Computed values

orthorhombic MgPt3 (space group Cmmm, #65), Ag at the Pt position (Ag_{Pt}) (next to 4 Mg and 8 Pt), 8.33% Ag-doped; DFT (r2SCAN); lattice constant a: 5.651 Å; lattice constant b: 7.634 Å; lattice constant c: 2.856 Å; mean distance from the doped site to its 12 nearest neighbours: 2.811 Å; change in volume per atom: 1.004 %
orthorhombic Cd4MgTe7Zn2 (space group Imm2, #44); hybrid DFT (HSE06); lattice constant a: 4.531 Å; lattice constant b: 4.534 Å; lattice constant c: 45.29 Å
monoclinic dicesium uranyl tetrachloride (space group C2/m, #12); DFT-PBEsol; lattice constant a: 11.87 Å; lattice constant b: 7.607 Å; lattice constant c: 5.814 Å [lab value: a = 11.829, b = 7.648, c = 5.781 Å (single crystal, 100 K, single-crystal X-ray diffraction, on the paper's own axes)]
hexagonal magnesium cyanamide (space group P63/mmc, #194), Sb at the Mg position (Sb_{Mg}), 1 of 18 replaced; DFT (r2SCAN); lattice constant a: 3.313 Å; lattice constant c: 9.407 Å; mean distance from the doped site to its 6 nearest neighbours: 2.480 Å; change in volume per atom: 2.948 %
Y2Pt4AgAl3 (space group P-4m2); DFT (r2SCAN); lattice constant a: 4.065 Å; lattice constant c: 11.22 Å
tetragonal Nb2Ti (space group I4/mmm, #139), Hf at the Ti position (Hf_{Ti}), 1 of 9 replaced; DFT (r2SCAN); lattice constant a: 3.317 Å; lattice constant c: 9.761 Å; mean distance from the doped site to its 14 nearest neighbours: 3.101 Å; change in volume per atom: 1.127 %
rhombohedral LiO6Sr3Ta (space group R-3c, #167), Mg at the Li position (Mg_{Li}), 1 of 4 replaced; DFT (r2SCAN); lattice constant a: 9.820 Å; lattice constant c: 11.16 Å; mean distance from the doped site to its 6 nearest neighbours: 2.194 Å; change in volume per atom: 0.046 %
TeO3 (space group R-3c), Be substituting for Te, 1 in 8; DFT (r2SCAN); lattice constant a: 4.881 Å; lattice constant c: 13.23 Å; mean distance from the doped site to its 6 nearest neighbours: 1.821 Å; change in volume per atom: -1.416 %